How well do first-principles methods describe LiCrTe2 (P-3m1)?

Lattice constant c: experiment: 6.62 Å (175 K, neutron powder diffraction); 6.676 Å (powder, 300 K, synchrotron X-ray diffraction) | calculated: PBEsol 6.401 Å
Lattice constant a: experiment: 3.951 Å (175 K, neutron powder diffraction); 3.967 Å (4 K, time-of-flight neutron powder diffraction); 3.965 Å (1.8 K, neutron powder diffraction); 3.949 Å (powder, 300 K, synchrotron X-ray diffraction) | calculated: PBEsol 3.989 Å